DFT results

Ge1 Nb1 Ni1 in I4/mmm, No. 139, (001)-oriented surface, 6.4 Å thick; r2SCAN; mean nearest-neighbour (NN) spacing: 2.571 Å; slab thickness d between the centres of the outermost atoms: 3.969 Å; minimum distance between any two atoms: 2.570 Å
Pb2 Se1 Te1 in P4/nmm, No. 129, (101)-oriented surface, 8.4 Å thick; HSE12; calculated Eg^dir: 1.338 eV [measured: bulk PbSe0.5Te0.5 (alloy, Fm-3m): band gap 0.3 eV (300 K, optical gap)]
Ag4 As2 Ba1 in P4_2/mnm, No. 136, (001)-oriented surface, 10.7 Å thick; vdW-DF2; workfunction: 3.77 eV
L12 TiRh3, As on the Ti site (As_Ti), site fraction 1/8; r²SCAN+SOC; density of electronic states g(E) within roughly 0.4 eV on either side of the Fermi level: 0.791 states/eV per atom
Hf1 Rh2 Zn1 in Fm-3m, No. 225, Pt on the Rh site (Pt_Rh), site fraction 1/16; r2SCAN; lattice parameter a: 6.237 Å; average of the 8 shortest interatomic distances from the doping site: 2.723 Å; relative change in volume per atom: 0.462 %
Al4 Ir1 Ni2 Pt1 in I4mm, No. 107; MACE-MPA-0 (machine-learned potential); Hill shear modulus: 49.80 GPa; isotropic Young's modulus in the Voigt–Reuss–Hill (VRH) scheme: 137.4 GPa; elastic modulus C11: 289.0 GPa; elastic modulus C12: 102.7 GPa; elastic modulus C13: 181.9 GPa; elastic modulus C33: 196.8 GPa
Ba1 Ga2 Si2 in Cmcm, No. 63, (110)-oriented surface, 11.9 Å thick; rev-vdW-DF2; workfunction: 3.13 eV
Bi1 Sb1 Sc2 Te6 in Cm, No. 8; r²SCAN+D3(BJ); effective mass of electrons: 0.46 m_0